According to PBE0, AlCl3 (#12) (+1% uniaxial strain along [010]) has a computed E_g of 7.34 eV. In experiments on WSSe (P3m1), the optical gap is 1.9 eV (film, 1 layer, 0 K, photoluminescence). At the DFT-LDA level, 2H-WSSe shows a computed E_g of 0.74 eV. At the GFN1-xTB (tight binding) level, HfTi3O8 (P2) (+2% biaxial strain in the (001) plane) shows a computed E_g of 1.85 eV. At the HSE06@PBE level, Li2TaNbO6 (#5) (-0.75% biaxial strain in the (001) plane) shows a computed E_g of 5.76 eV. At the RPBE level, Al2PAs (P3m1) shows a computed E_g of 1.41 eV. According to WC, NbZrGeO6 (#156) has a computed E_g of 0.00 eV. At the r2SCAN meta-GGA level, Mg5ZnO6 (#10) (-2.4% uniaxial strain along [001]) shows a computed E_g of 4.30 eV. At the GGA-PBE level, a two-dimensional crystal of HfZrVSe6 (+2% biaxial strain in its plane) shows a computed E_g of 0.00 eV. At the GGA-PBEsol level, a two-dimensional crystal of SnSe (+2% biaxial strain in its plane) shows a computed E_g of 1.13 eV. Experiment gives YNbO4 (C2/c) a band gap of 4.1 eV. According to GW (G0W0@PBE), YNbO4 (#65) has a computed E_g of 3.77 eV. At the GGA-PBEsol level, HfSiC2 (#160) (+3% biaxial strain in the (0001) plane, other dimensions held) shows a computed E_g of 0.95 eV. At the GW (G0W0@PBE) level, HfZrO4 (#115) (+1.5% biaxial strain in the (001) plane) shows a computed E_g of 5.59 eV. According to r2SCAN meta-GGA, a sheet of AgBr has a computed E_g of 2.23 eV. According to HSE06@PBE, Sr3Zr2HfO9 (#164) has a computed E_g of 5.27 eV. At the HSE06@PBE level, Sn2CO6 (#21) (at 6 GPa) shows a computed E_g of 3.39 eV. At the r2SCAN meta-GGA level, AuLiTe4 (#13) shows a computed E_g of 0.39 eV. In the lab, unstrained Ga2PAs (alloy, F-43m) shows a band gap of 2.0 eV (300 K). At the GW (G0W0@PBE) level, Ga2PAs (#115) (+0.5% biaxial strain in the (100) plane) shows a computed E_g of 1.76 eV. At the DFT-LDA level, InAlPAs (R3m) shows a computed E_g of 0.63 eV. According to DFT-LDA, Hf7V (P-6m2) (+2% biaxial strain in the (0001) plane) (remark: doubtful) has a computed E_g of 0.00 eV. At the PBEsol+D3(BJ) level, Au2Ga2SSe3 (#156) shows a computed E_g of 0.00 eV. At the GW (G0W0@PBE) level, Ge3Si5 (#156) (-0.5% biaxial strain in the (0001) plane) shows a computed E_g of 0.82 eV. At the GGA-PBE level, Sc2MnS4Cl2 (#139) (+1.5% shear strain between [110] and [001]) shows a computed E_g of 0.00 eV. As measured, unstrained LiInSe2 (Pna21) has a band gap of 2.85 eV. At the WC level, LiInSe2 (#33) (-3% biaxial strain in the (010) plane) shows a computed E_g of 1.63 eV. At the GGA-PBEsol level, Hf6TaC4N3 (#160) shows a computed E_g of 0.00 eV. According to GGA-PBE, HfTiVN3 (#156) (on the lattice of HfTiNbN3) has a computed E_g of 0.00 eV. At the PBE+rVV10L level, a two-dimensional crystal of TiTe2 (remark: doubtful: so small a gap may close between the k-points) shows a computed E_g of 0.09 eV. As measured, unstrained BN (zincblende, F-43m) has a band gap of 6.4 eV (300 K). According to GW (G0W0@PBE), BN (F-43m) (-0.8% biaxial strain in the (001) plane) has a computed E_g of 5.97 eV. At the MS2 level, CuInNF (#156) (remark: doubtful: the gap is so narrow that the bands may be crossed or inverted) shows a computed E_g of 0.14 eV. At the SCAN level, MgZnHF3 (#63) shows a computed E_g of 5.61 eV. According to HSE06@PBE, ZnInGaTe4 (C2) (+3% biaxial strain in the (001) plane) has a computed E_g of 1.33 eV. In experiments on InS (Pnnm), the band gap is 1.9 eV (orthorhombic). At the PBE+D2 level, InS (#58) shows a computed E_g of 1.51 eV. According to GGA-PBEsol, SnSi3O8 (#65) (+2.4% uniaxial strain along [100], other dimensions held) has a computed E_g of 3.08 eV.